formula & space group & system & functional & remark & result & expt. \\
\hline
ZrWO4 & P2/c & - & r²SCAN & - & formation energy per atom -2.71 eV/atom & - \\
MoCuSi$_2$ & #129 & - & r²SCAN & - & mass density 6.88 g/cm³; formation energy with respect to competing phases 46 meV atom⁻¹; atomization energy per atom 5.02 eV/atom; density of states at the Fermi level 0.18 per eV per atom & - \\
Ca2La2O5 & C2/m & - & r²SCAN & - & magnetization M 0.00 μB/atom & - \\
YGaTeO6 & Pc & - & r²SCAN & - & magnetization M 0.00 μB/atom & - \\
TiMnRuGa & F-43m & - & r²SCAN+rVV10 & - & maximum magnetic moment on an individual atom 3.26 μ_B; μ$_{0M}$ 0.00 T; magnitude of the spin polarisation of the Fermi-level density of states 0.00 %; energy gain of the FM state over the most stable alternative spin configuration -39 meV per magnetic atom & - \\
La$_3$AuO$_6$ & #2 & spin polarization neglected & r²SCAN & - & formation energy per atom -2.89 eV/atom & - \\
Cr$_5$C$_2$Se & #1 & - & r²SCAN & - & magnetization M 0.33 μB/atom & - \\
K$_2$CaSc$_2$Te$_5$ & #160 & - & r²SCAN & - & formation energy per atom -1.52 eV/atom & - \\
ScGeNbO6 & Pnc2 & - & r²SCAN & - & magnetization M 0.00 μB/atom & - \\
ZrTi2Fe & Cmcm & - & r²SCAN & - & formation energy per atom -0.02 eV/atom & - \\
PtBe$_2$B$_2$(211) & #41 & - & r²SCAN & may be polar & surface energy 1.80 J/m² & - \\
BaGe$_2$As$_2$ & #105 & - & r²SCAN & - & atomic volume 26.9 Å³ per atom & volume 26.26 Å³/atom (diffraction) \\
CoPdGe & P4/nmm & - & PBEsol+DMFT at 600 K with a fixed double counting, paramagnetic & - & calculated paramagnetic-phase band gap from dynamical mean-field theory 0.0 eV; DMFT mass enhancement 1.73; DMFT-calculated electronic heat capacity coefficient per f.u. 13.5 mJ/(mol K²); largest equal-time local moment along one axis in DMFT 1.46 μ_B; largest dynamically screened local magnetic moment along a single axis in the paramagnetic phase (DMFT) 0.52 μ_B & - \\
Li$_5$Cd$_4$Al$_2$VS$_{12}$ & #6 & - & r²SCAN & - & calculated energy gap 1.29 eV & - \\
Mo2O5 & C2/c & - & r²SCAN+U & - & maximum magnetic moment on an individual atom 1.51 μ_B; energy gain of the FM state over the most stable alternative spin configuration -1 meV per magnetic atom & - \\
NaCaP & #129 & - & r²SCAN & - & magnetization M 0.00 μB/atom & - \\
Mn$_2$NbAl(210) & #225 & - & r²SCAN & - & vacuum work function 3.96 eV & - \\
FeRhAl$_2$(110) & #123 & - & r²SCAN & - & surface energy 1.88 J/m² & - \\
Ca$_4$MgPdSi$_2$ & #140 & - & r²SCAN & - & shear modulus 30 GPa; tensile modulus 75 GPa & - \\
RhVO$_4$ (rhodium orthovanadate) & #30 & - & r²SCAN & - & magnetization M 0.00 μB/atom & - \\
Ti$_5$FePd$_{14}$ & #83 & - & r²SCAN & - & mass density 10.11 g/cm³; formation energy with respect to competing phases 27 meV atom⁻¹; atomization energy per atom 4.87 eV/atom; density of states at the Fermi level 0.38 per eV per atom & - \\
RuV2O5 & P1 & - & r²SCAN+U & - & mass density 5.68 g/cm³; formation energy with respect to competing phases 45 meV atom⁻¹ & - \\
NaCaNdF$_6$(10$\bar{1}$0) & #143 & - & r²SCAN & may be polar & surface energy 0.80 J/m² & - \\
RhInSb$_2$ & #71 & - & r²SCAN+rVV10 & - & magnetization M 0.00 μB/atom & - \\
Ca$_3$FeO$_4$ & #47 & - & r²SCAN & - & mass density 3.77 g/cm³; formation energy with respect to competing phases 70 meV atom⁻¹; atomization energy per atom 5.50 eV/atom & - \\
Cs$_2$IF & #166 & - & HSE06 & - & calculated direct band gap 4.61 eV & - \\
NiAl$_3$O$_6$ & #1 & - & r²SCAN+U & - & magnetization M 0.10 μB/atom & - \\
Y2MoN3 & Immm & - & r²SCAN & - & mass density 6.44 g/cm³; formation energy with respect to competing phases 149 meV atom⁻¹; atomization energy per atom 6.09 eV/atom; density of states at the Fermi level 0.43 per eV per atom & - \\
Pd$_9$Pb & #65 & - & r²SCAN & - & formation energy per atom -0.11 eV/atom & - \\
La$_2$Cr$_2$B$_3$ & #51 & - & r²SCAN & - & calculated energy gap 0.00 eV & - \\
ordered Zr$_{0.5}$Ti$_{0.5}$O & #174 & - & r²SCAN & - & mass density 6.12 g/cm³; formation energy with respect to competing phases 65 meV atom⁻¹; atomization energy per atom 6.82 eV/atom; density of states at the Fermi level 0.06 per eV per atom & - \\
quartz-type germanium oxide & - & - & DD-RSH-CAM with spin-orbit coupling & - & calculated difference between the lowest direct and fundamental band gaps (E$_{dir}$ − E$_g$) in DD-RSH-CAM 0.05 eV & - \\